First-principles data

Crystal & Space group & System & Functional & Remark & Result & measured \\
\hline
tetragonal KScNb2O6 & P4/mmm & - & PBE & - & a-axis length 4.021 angstrom; unit cell dimension c 7.940 angstrom; D_calc 4.734 g cm⁻³; mean distance to the closest neighbouring atom 2.147 angstrom & - \\
trigonal Sc3AlN4 & P3m1 & fixed In3AlN4 cell & MACE-MPA-0 (machine-learned potential) & - & elastic stiffness c44 45.67 GPa; Hill-averaged Poisson ratio 0.281; longitudinal sound speed in the polycrystalline material 7.134 km/s; aggregate shear-wave velocity VS 3.935 km/s; Debye temperature derived from elastic moduli 532.5 K & - \\
orthorhombic SnSi2Ge3 & Imm2 & ε_biax = +2.4% in the (001) plane & HSE06 & - & theoretical band gap Eg 0.61 eV & - \\
trigonal GaAl2 & P-3m1 & biaxially strained by +2.4% in the (0001) plane, cell otherwise fixed & r2SCAN & - & electronic density of states near the Fermi level (within about 0.2 eV) 0.366 states/eV per atom; mean Fermi velocity ⟨vF⟩ 14.42 10⁵ m/s; E(ε) − E(0) 10.01 meV per atom; average in-plane stress (σxx + σyy)/2 (tensile > 0) 3.481 GPa & - \\
tetragonal niobium phosphide & I4_1md & - & PBE & without LO-TO splitting & maximum zone-center phonon frequency (no LO-TO splitting) 381 cm^-1 & highest zone-centre phonon 389.2 cm⁻¹ (non-centrosymmetric body-centred tetragonal (NbAs type), single crystal, 300 K, polarized micro-Raman) \\
monoclinic TiIrBr6 & C2/c & - & HSE06 & - & magnetization M 0.12 μB/atom & - \\
monoclinic Sc2In2AlN5 & C2/m & +1.5% strain along [010], no Poisson relaxation & PBE & - & electron band mass 0.54 m0 & - \\
h-tungstic oxide & P6/mmm & - & r2SCAN & - & cell volume per atom 15.0 A^3/atom & volume 14.99 Å³/atom (diffraction) \\
In12P6As3BiSb2 & P1 & - & HSEsol & doubtful: the step to a band edge, which was taken from another method's bands, may not hold here & theoretical band gap Eg 0.00 eV & - \\
hexagonal InH3O3 & P6_3/m & - & PBE & - & theoretical min. direct gap 2.557 eV & InH3O3 (Im-3): band gap 5.17 eV \\
Ru & Fm-3m & - & vdW-DF2 & - & elastic stiffness c44 190.1 GPa; Hill-averaged Poisson ratio 0.244; longitudinal sound speed in the polycrystalline material 6.208 km/s; aggregate shear-wave velocity VS 3.613 km/s; Debye temperature derived from elastic moduli 483.4 K & Ru (P63/mmc): longitudinal speed of sound 6.75 km/s (single crystal); Ru (hcp, P63/mmc): Poisson's ratio 0.25 (298 K, annealed), transverse speed of sound 3740 m/s; Ru (hexagonal, P63/mmc): Debye temperature 600 K (approximate) \\
SnSi3O8 & Immm & -1% biaxial strain in the (001) plane & PBE & - & longest O bond length in the first coordination shell 2.009 angstrom; lattice strain perpendicular to the (001) planes 0.299 % & - \\
trigonal Hf2Pt3Se10 & P-3m1 & - & PBE+D3(BJ) & - & cell volume per atom 21.8 A^3/atom & - \\
trigonal silicon carbide & P3m1 & - & HSEsol & - & theoretical band gap Eg 2.60 eV & SiC (2H, P63mc): band gap 3.3 eV (indirect) \\
NbOBrI & - & sheet, in-plane εxx = εyy = -0.75% & PBE & - & hole eff. mass (directional harmonic avg.) 5.443 m0; E(ε) − E(0) 1.018 meV per atom; average in-plane stress σ2D (+ tensile, − compressive) -0.580 N/m & - \\
rhombohedral thallium arsenic selenide & R3m & - & rSCAN & - & electron band mass 0.34 m0 & - \\
trigonal TiCuAl & P3m1 & - & PBE & - & elastic stiffness c13 69.53 GPa; elastic stiffness c33 221.3 GPa; elastic stiffness c44 40.27 GPa & - \\
RbK2Fe2F7 & I4/mmm & - & PBE+U & - & cell volume per atom 16.2 A^3/atom & - \\
orthorhombic GeSi2N4 & Imma & ε_biax = -0.8% in the (001) plane & PBE & without LO-TO splitting & maximum zone-center phonon frequency (no LO-TO splitting) 895 cm^-1 & - \\
rhombohedral Y3MnRh5 & R-3 & - & PBE & - & magnetization M 0.00 μB/atom & - \\
rhombohedral Tl2Cr3TaO8 & R-3m & - & PBE+U & - & a-axis length 6.649 angstrom; unit cell dimension c 15.39 angstrom & - \\
trigonal La3YO6 & P3m1 & under uniaxial strain of -1% in the [1-100] direction & PBE & - & mean lateral strain ε_lat 0.487 % & - \\
tetragonal Th2Al & I4/mcm & - & SevenNet-0 (machine-learned potential) & - & elastic stiffness c44 16.85 GPa; Hill-averaged Poisson ratio 0.395; longitudinal sound speed in the polycrystalline material 3.112 km/s; aggregate shear-wave velocity VS 1.296 km/s; Debye temperature derived from elastic moduli 143.4 K & - \\
NiRu & P4/mmm & - & PBE & - & cell volume per atom 12.5 A^3/atom & - \\
Ta2NbCo9 & P-3m1 & - & PBE & - & cell volume per atom 12.0 A^3/atom & - \\
cubic tetrairon nitride & Pm-3m & - & rSCAN & - & electronic density of states near the Fermi level (within about 0.2 eV) 0.581 states/eV per atom; spin polarization near the Fermi level -68.71 %; largest atomic spin magnetic moment 3.043 Bohr magnetons & ordered moment 2.01 μB (E2_1 cubic, for Fe, 3c site) \\
Ta3N5 & Cmcm & -1.2% biaxial strain in the (001) plane & LDA & - & hole eff. mass (directional harmonic avg.) 0.513 m0 & - \\
orthorhombic MnFe3 & Pmm2 & ε_biax = +1.6% in the (010) plane & PBEsol & - & cell volume per atom 10.2 A^3/atom & - \\
Ruddlesden–Popper Ba3Sn2O7 & - & - & SevenNet-0 (machine-learned potential) & without LO-TO splitting & maximum zone-center phonon frequency (no LO-TO splitting) 599 cm^-1 & - \\
α-silicon nitride & P31c & - & BLYP & - & theoretical min. direct gap 4.870 eV & optical gap 5.6 eV (powder, diffuse reflectance edge) \\
tetragonal TaNbSe5 & I4mm & external pressure of 8 GPa & r2SCAN & - & theoretical band gap Eg 0.00 eV & - \\
2H-tantalum(IV) sulfide & P6_3/mmc & external pressure of 1.5 GPa & PBE+D3(BJ) & - & a-axis length 3.286 angstrom; unit cell dimension c 11.81 angstrom; D_calc 7.369 g cm⁻³; mean distance to the closest neighbouring atom 2.461 angstrom; minimum first-shell coordination distance d_min of Ta 2.461 angstrom; longest Ta bond length in the first coordination shell 2.461 angstrom & TaS2 (P63/mmc) at ambient pressure: a = 3.315 Å (powder X-ray diffraction); TaS2 (hexagonal, P63/mmc) at ambient pressure: density 6.86 g/cm³ \\